Simulation summary

When ordered Si0.5Ge0.25Sn0.25 [P-4m2, #115] is calculated with hybrid DFT (HSE06), the theoretical band-gap energy is 0.79 eV.
We ran DFT (PBE) on Ag3 Au2 Pd1 Sn2 [Pm, #6] ((010) plane strained biaxially by -0.5%) and found that its theoretical band-gap energy is 0.00 eV.
We ran DFT (PBE) on YSc2In2N5 [Imm2] and found that its theoretical band-gap energy is 0.99 eV.
Experimentally, CdTe (P63mc) has a band gap of 1.47 eV (film, UV-Vis absorption). We ran hybrid DFT (HSE06) on hexagonal cadmium(II) telluride [P63mc, #186] and found that its theoretical band-gap energy is 1.64 eV.
When Ta5W5N12 [P321] (+4.5% shear strain between [11-20] and [1-100]) is calculated with DFT (r2SCAN), the theoretical band-gap energy is 0.00 eV.
When Co4 Fe3 Pt1 [Cmmm, #65] (under uniaxial strain of +1.2% in the [001] direction) is calculated with AM05, the theoretical band-gap energy is 0.00 eV.
When ordered K0.5Na0.5H2N [Pm, #6] (under 4.5 GPa) is calculated with mBJ, the theoretical band-gap energy is 4.87 eV.
We ran hybrid DFT (HSE06) on cubic perovskite potassium zinc trifluoride (under uniaxial strain of -0.8% in the [001] direction) (remark: doubtful: the step to a band edge, which was taken from another method's bands, may not hold here) and found that its theoretical band-gap energy is 5.99 eV.
Measurements on Si (Fd-3m) find a band gap of 1.11 eV (cubic). We ran DFT (r2SCAN) on elemental silicon and found that its theoretical band-gap energy is 0.78 eV.
We ran DFT (PBEsol) on MnPdNi6 [P4/mmm] and found that its theoretical band-gap energy is 0.00 eV.
When ordered Ga0.75Al0.25P0.75As0.25 [Cm, #8] ((001) plane strained biaxially by +2.4%) is calculated with DFT (PBE), the theoretical band-gap energy is 1.15 eV.
We ran hybrid DFT (HSE06) on GaB2Sb3 [P3m1] and found that its theoretical band-gap energy is 0.00 eV.
When Ba2BiTaO6 (R-3) is measured, the band gap is 3.2 eV (film, 40 nm, optical absorption). We ran vdW-DF2 on rhombohedral double perovskite Ba2BiTaO6 ((0001) plane strained biaxially by -1%) and found that its theoretical band-gap energy is 2.74 eV.
When Al1 Ga2 Sb3 [I-4m2, #119] is calculated with GLLB-SC, the theoretical band-gap energy is 0.86 eV.
We ran DFT (PBEsol) on ordered PbZr0.5Ti0.5O3 [R3m, #160] ((0001) plane strained biaxially by -1%) and found that its theoretical band-gap energy is 2.56 eV.
When Ge1 Hf1 O8 Si2 [Pmmm, #47] is calculated with DFT (PBEsol), the theoretical band-gap energy is 1.75 eV.